DFT results

SevenNet-0 (machine-learned potential) predicts that orthorhombic V$_3$Mn$_6$ZnCd$_2$ (Cmmm, no. 65) (remark: doubtful: it relaxed to a cell whose proportions differ from the given one's by over 8%) has a maximum zone-centre phonon frequency ω$_{max}$ of the modelled cell of 253.6 cm^-1 and a mixing enthalpy with respect to P4/mmm VMn$_2$Zn and P4/mmm VMn$_2$Cd of 19.25 meV atom⁻¹.
DFT (PBEsol) gives tetragonal HfTi$_2$Mg (P4/mmm, no. 123) a density ρ of 6.682 g/cm³, an avg. NN distance r$_{NN}$ of 2.966 angstrom, an a-axis length of 4.217 angstrom, a c lattice constant of 4.173 angstrom and an average of the 12 shortest interatomic distances from the Mg site of 2.971 angstrom.
DFT-LDA gives rhombohedral Al4C3 (R-3m) (-0.5% uniaxial strain along [1-100]) a mean atomic volume of 11.2 Å3/atom. In the lab, unstrained Al4C3 (R-3m) shows a volume of 11.42 Å³/atom (diffraction).
PET-MAD-S 1.6 (machine-learned potential) predicts that tetragonal Cu$_2$HgPbS$_4$ (I$\bar{4}$2m, no. 121) has a bulk modulus B$_0$ of 65 GPa.
TM predicts that rhombohedral MoSeTe (R3m, no. 160) has a CBM effective mass of 0.59 m_0.
PET-OMat-S (machine-learned potential) gives tetragonal RbCuCl$_2$ (P4/nmm, no. 129) a softest optical mode frequency at q = 0 (negative if unstable) of -40.52 cm^-1.
rev-vdW-DF2 predicts that hexagonal Zr$_3$Pt$_2$NiGa$_3$ (P$\bar{6}$2m, no. 189) has a calculated band gap E$_g$ of 0.00 eV.
PET-OMat-S (machine-learned potential) predicts that rhombohedral AlBN$_2$ (R3m, no. 160) (4.5 GPa) has a mean phonon thermal conductivity κ$_{ph}$ at a temperature of 300 K of 32.80 W/m·K, a lattice thermal conductivity κ$_⊥$ (normal to c) at room temperature of 27.55 W/m·K, a lattice thermal conductivity in the c direction at room temperature of 43.30 W/m·K and an average κ$_L$ at room temperature (isotopically pure) of 33.17 W/m·K.
r²SCAN+SOC predicts that monoclinic InGaB$_2$As$_3$Sb (Cm, no. 8) has a calculated band gap E$_g$ of 0.00 eV.
MACE-MPA-0 (machine-learned potential) gives Sc2MgSi2 (P4/mbm) a mean atomic volume of 18.7 Å3/atom.
DFT (PBEsol) predicts that cubic Rb$_2$HgSe (Fm$\bar{3}$m, no. 225) has a mean atomic volume of 33.8 Å3/atom.
DFT (PBEsol) gives orthorhombic ErCoZn (Imma, no. 74) a mean atomic volume of 15.7 Å3/atom.
rVV10 predicts that trigonal AlGa$_3$Se$_4$F$_4$ (P3m1, no. 156) has a CBM effective mass of 0.22 m_0.
r2SCAN meta-GGA gives orthorhombic TiNb$_2$Al$_9$ (Fmmm, no. 69) a mean interatomic distance between niobium and its 12 nearest neighbouring atoms of 2.823 angstrom.
MS0 gives tetragonal Ca$_3$AlN$_3$ (P4/mmm, no. 123) a mean atomic volume of 16.4 Å3/atom.
HSE06 hybrid DFT predicts that FeCuC5N6O (I4mm) (-1.2% biaxial strain in the (001) plane) has a magnetic moment per atom of 0.07 μB per atom.
r2SCAN meta-GGA gives Pd3Zn (Pm-3m) (-1.5% biaxial strain in the (001) plane) a softest optical mode frequency at q = 0 (negative if unstable) of 129.4 cm^-1.
DFT (PBEsol) predicts that ZrS2 (Fd-3m) has a mean atomic volume of 22.7 Å3/atom.
rVV10+U predicts that tetragonal CdZnS$_2$ (P$\bar{4}$m2, no. 115) (1 GPa) has a calculated band gap E$_g$ of 1.31 eV.
PET-MAD-S 1.6 (machine-learned potential) predicts that tetragonal Ba$_2$LaAgF$_8$ (I4/mmm, no. 139) has a mean atomic volume of 17.9 Å3/atom.
DFT (PBEsol) predicts that Mn4Zn3GaSi4 (Amm2) has a near-Fermi-level density of states (DOS, window half-width ≈ 0.4 eV) of 0.472 states/eV per atom, a spin polarization ratio near the Fermi energy of -9.71 %, a Voigt–Reuss–Hill shear modulus of 65.38 GPa, an E$_{VRH}$ of 169.5 GPa, a largest on-site spin moment of 1.924 Bohr magnetons and a Voigt-Reuss-Hill Poisson ratio ν$_{VRH}$ of 0.296.
HSE12s gives tetragonal Pt$_2$HfGe$_2$ (I4/mmm, no. 139) a mean atomic volume of 17.3 Å3/atom.
HSE12s gives stannite Cu$_2$CdGeSe$_4$ (uniaxially strained by +0.8% along [100]) a calculated direct gap E$_g$,dir of 1.162 eV, a strain energy of 0.204 meV atom⁻¹ and a uniaxial stress σ (positive in tension) of 0.357 GPa. In experiments on unstrained Cu2CdGeSe4 (I-42m), the band gap is 1.29 eV (300 K).
PET-OMAD-S (machine-learned potential) predicts that Cd2ZnSeTe2 (P3m1) has a bulk modulus B$_0$ of 45 GPa.